First-principles data

Compound, Space group, Case, experiment, Theory, Remark, Result
tetragonal InN2Sc, P4/mmm, "-1.5% [100] uniaxial strain, lateral dimensions fixed", -, GGA-PBEsol, -, mean distance to the closest neighbouring atom 2.260 angstrom; shortest N–neighbor distance in the first coordination shell 2.260 angstrom; distance from N to its farthest first-shell neighbor 2.304 angstrom
HfTiO4, I-4m2, -0.8% biaxial strain in the (001) plane, -, GGA-PBEsol, -, elastic strain energy 1.462 meV atom⁻¹; ⟨σ∥⟩ (tension positive) -2.253 GPa
HfZrO4, P21, -1.2% biaxial strain in the (001) plane, -, PBE0@PBE, -, calculated Eg (direct) 6.502 eV
orthorhombic O4VW, Pmn21, +3% isotropic strain within the (010) plane, -, rSCAN, -, electronic DOS in a window of about ±0.4 eV centered on the Fermi energy 0.371 states/eV per atom; spin polarization near the Fermi level 51.14 %; highest spin magnetic moment among all atomic sites 1.733 μ_B
monoclinic Mo2Se7TeW2, Pm, "+1.5% (100) biaxial strain, out-of-plane dimension fixed", -, LDA, -, calculated Eg (direct) 1.296 eV
bcc In, -, -, -, LDA, -, electronic DOS in a window of about ±0.2 eV centered on the Fermi energy 0.449 states/eV per atom; avg. Fermi velocity vF 15.18 10⁵ m/s
tetragonal LuS4V, I41/amd, -, -, r²SCAN, -, electron effective mass 0.60 m₀
WC-type NNb, P-6m2, -, "NNb (hexagonal epsilon-NNb, P63/mmc): bulk modulus = 373.3 GPa (ceramic, 300 K, ultrasonic interferometry)", GGA-PBE, -, B0 314 GPa
tetragonal EuO2STi, P4/mmm, -, -, MACE-MPA-0 (machine-learned potential), -, stiffness matrix element C44 44.86 GPa; Poisson's ratio νH in the Hill approximation 0.277; polycrystalline P-wave velocity 6.317 km s⁻¹; vt (polycrystal) 3.510 km s⁻¹; Debye temperature derived from elastic moduli 470.4 K
tetragonal LaNaO6Ta2, P4/mmm, +2% isotropic strain within the (110) plane, -, GGA-PBE, -, electronic DOS in a window of about ±0.2 eV centered on the Fermi energy 0.289 states/eV per atom
B20 NiSi, P213, -, "NiSi (Pnma): highest zone-centre phonon = 398 cm⁻¹ (film, Raman scattering at room temperature)", GGA-PBEsol, without LO-TO splitting, top zone-centre optical mode 386 cm-1
trigonal Al4CoCu3, P3m1, -, -, GGA-PBEsol, -, electronic DOS in a window of about ±0.2 eV centered on the Fermi energy 0.541 states/eV per atom; spin polarization near the Fermi level -23.40 %; highest spin magnetic moment among all atomic sites 0.951 μ_B